First-principles data

monoclinic calcium sulfide CaS2 (space group C2/c) by DD-r²SCANH => calculated E_g 2.69 eV
η-AuSn4 (space group Ccce), +1.6% (001) biaxial strain by HSE03+SOC => calculated E_g 0.00 eV
triclinic ordered BaSn0.25Ge0.75O3 (space group P1) by r²SCAN+D3(BJ)-ATM => calculated E_g 3.53 eV
monoclinic C3GeSi5Sn3 (space group Cm), +1.5% (001) biaxial strain by HSE06 => calculated E_g 0.20 eV
tetragonal intermetallic HfTaMoRu (space group P4mm) by MS0 => calculated E_g 0.00 eV
monoclinic tin vanadium oxide SnV2O6 (space group C2/c) by HISS+SOC => calculated E_g 1.49 eV
B20 CoSi (space group P213) by PBEsol+DMFT => calculated E_g 0.00 eV
L12 CoPt3 by PBEsol+DMFT => calculated E_g 0.00 eV
tetragonal intermetallic CoPt4Ni (space group P4/mmm), +2.25% axial strain in the [100] direction by HISS => calculated E_g 0.00 eV
Li6Ag2B (space group Fm-3m) by HSE06 => calculated E_g 0.00 eV
rhombohedral sodium iron oxide NaFeO3 (space group R-3c), cell parameters taken from NaRuO3 by PBEsol+SOC => calculated E_g 0.00 eV
thortveitite-type O7Sc2Si2, +1% uniaxial deformation along [001], cell otherwise fixed by B1WC => calculated E_g 6.08 eV
Lu3AgO6 (space group P-1) by HSE06 => calculated E_g 2.37 eV
thortveitite-type Lu2O7Si2, at 8 gigapascals by HSE06 => calculated E_g 6.67 eV [expt.: Lu2O7Si2 (C2/m) at ambient pressure: optical gap = 7.15 eV (10 K, exciton peak in synchrotron VUV luminescence excitation)]
Tl2BaSn2Te4 (space group C2/m), +3% uniaxial strain along [010] by LDA => calculated E_g 0.50 eV
trigonal S4Se2Sn2Zr (space group P3m1), at 4 gigapascals by B1WC => calculated E_g 1.18 eV
rhombohedral AsBr6K2Tl (space group R3) by r2SCAN => calculated E_g 1.98 eV
argutite (GeO2), +3% [001]/[100] shear strain by HSE06 => calculated E_g 3.84 eV [expt.: unstrained GeO2 (rutile, P42/mnm): optical gap = 5.35 eV (direct-allowed transition)]
orthorhombic intermetallic Ti3Co (space group Immm), +4.5% [100]/[001] shear strain by PBEsol => calculated E_g 0.00 eV [expt.: unstrained Ti3Co (phase not stated): band gap = 0 eV (a metal, no gap)]
tetragonal barium rhodium cobalt phosphide BaRhCoP2 (space group I-4m2) by WC => calculated E_g 0.00 eV
tetragonal silver copper tantalum telluride Ag2CuTaTe4 (space group P-42m) by vdW-DF2 => calculated E_g 1.13 eV
tetragonal intermetallic ScIr3Al2 (space group P4/mmm) by LDA => calculated E_g 0.00 eV
orthorhombic intermetallic TiCuAl4 (space group Amm2) by LDA => calculated E_g 0.00 eV
tetragonal strontium cadmium bismuth fluoride SrCdBiF (space group P4/nmm), -1% axial strain in the [110] direction by r2SCAN => calculated E_g 0.82 eV
orthorhombic ordered Mg0.5Cd0.5Se (space group Pmc2_1) by LAK => calculated E_g 2.48 eV
orthorhombic ordered Hf0.5Ti0.5Nb4 (space group Cmmm), +4.5% (010) biaxial strain by HSE06 => calculated E_g 0.00 eV
tetragonal AuLiO2Te2Y2 (space group P-4m2), +2.4% uniaxial deformation along [100], cell otherwise fixed by HISS => calculated E_g 1.63 eV
orthorhombic intermetallic TaAgInSn (space group Pmmm) by WC => calculated E_g 0.00 eV
CrB-type YSi (space group Cmcm), -4.5% uniaxial strain along [010], other dimensions held by WC => calculated E_g 0.00 eV [expt.: unstrained YSi (Cmcm): band gap = 0 eV (metallic, no gap)]
orthorhombic ordered Zr0.5Ti0.5VN2 (space group Pmmm) by HSEsol => calculated E_g 0.00 eV
rock-salt LaO (space group Fm-3m), +1.5% biaxial strain in the (001) plane by HSE06 => calculated E_g 0.00 eV [expt.: unstrained LaO (NaCl type, Fm-3m): band gap = 0 eV (metallic, no gap)]
trigonal magnesium lanthanum copper phosphide MgLaCu2P2 (space group P-3m1) by HSE06 => calculated E_g 0.00 eV